DFT (PBEsol) run on marcasite-type osmium diphosphide, Os_{P}^×, 24 atoms per supercell finished: total spin magnetic moment of the cell = 0.971 μ_B, highest spin moment of any atom = 0.514 μ_B
DFT (PBEsol) run on GaAl2PAs2 (space group P3m1), (11-20) facet, film thickness 5.9 Å finished: electron affinity χ = 5.11 eV
revPBE+D3(BJ) run on ordered In0.5Al0.5N (space group P3m1), (11-20) facet, film thickness 5.0 Å finished: calculated VBM–CBM gap = 0.74 eV [measured: In0.5Al0.5N (alloy, wurtzite, P63mc): optical gap = 2.56 eV (film, sputtered on sapphire, degenerate n-type 10^20-10^21 cm-3, Burstein-Moss shifted)]
DFT (PBEsol) run on W4Ag (space group I4/mmm) finished: c33 = 290.8 GPa, c44 = 112.3 GPa
DFT (PBEsol) run on WTe2, sheet finished: a-axis lattice constant = 3.495 Å, average nearest-neighbor distance ⟨d_NN⟩ = 2.711 Å, separation of the outermost nuclei along the surface normal = 3.622 Å, mean separation ⟨d⟩ between tellurium and its 3 closest neighbors = 2.711 Å
DFT (PBEsol) run on In4AlAs5 (space group Cm), neutral As-on-In antisite (site 3 of 4), 30-atom cell finished: highest spin moment of any atom = 0.000 μ_B
WC run on Nb3VN4 (space group P-6m2), C substituting for N (next to 6 Nb), 25% C finished: average DOS within approximately ±0.4 eV of the Fermi level = 0.372 states/eV per atom
DFT (PBEsol) run on Si3GeN4O2 (space group P1) finished: G_Hill = 83.39 GPa, Young's modulus E in the Hill approximation = 200.4 GPa, energy of mixing ΔE_mix (reference states: Si2N2O and Ge2N2O, both in space group Cmc21) = 1.735 meV atom⁻¹
r2SCAN meta-GGA run on In2AlSbAs2 (space group P3m1) (remark: doubtful: it includes the strain energy of another functional's geometry) finished: heat of formation = -0.34 eV atom⁻¹
HSE06@PBE run on ordered Sr0.5Ca0.5F2 (space group R-3m), (11-20) facet, film thickness 5.9 Å finished: calculated VBM–CBM gap = 7.30 eV
PBEsol+D3(BJ) run on zinc metasilicate (space group C2/m), (100) facet, film thickness 11.8 Å finished: calculated VBM–CBM gap = 1.52 eV
SevenNet-0 (machine-learned potential) run on thortveitite-type indium digermanate finished: atomic volume = 13.5 Å³ per atom [measured: volume = 12.54 Å³/atom (diffraction)]